Simulation summary

PBE+D3(BJ) gives ordered MoS1.5Te0.5 (P3m1, No. 156) (uniaxial strain ε = +0.75% along [0001]) (remark: without LO-TO splitting) a maximum zone-center phonon frequency (no LO-TO splitting) of 451 1/cm.
LAK predicts that LaPt5 (P6/mmm, No. 191) (remark: doubtful) has a density of electronic states g(E) within roughly 0.2 eV on either side of the Fermi level of 0.630 states/eV per atom.
DFT-PBE predicts that In2GaSb2P (Cm, No. 8) has a lowest optical phonon frequency at Γ (imaginary shown as negative) of 45.09 1/cm.
DFT-PBE gives MgZn2PSb (P4mm, No. 99) a formation energy of -0.08 eV per atom.
In experiments on Si3N4 (Fd-3m), the formation enthalpy is -776 kJ/mol (powder, oxide melt drop solution calorimetry). DFT (r2SCAN) predicts that γ-Si3N4 has a formation energy of -1.12 eV per atom.
PBE+D3(BJ) gives Cu2FI (P3m1, No. 156) (remark: doubtful) a density of electronic states g(E) within roughly 0.2 eV on either side of the Fermi level of 0.059 states/eV per atom.
DFT-PBEsol predicts that TiLi2Al (Fm-3m, No. 225) (remark: without LO-TO splitting) has a maximum zone-center phonon frequency (no LO-TO splitting) of 474 1/cm.
mBJ predicts that KLaTi2O6 (Pmm2, No. 25) has an electron band mass of 1.03 mₑ.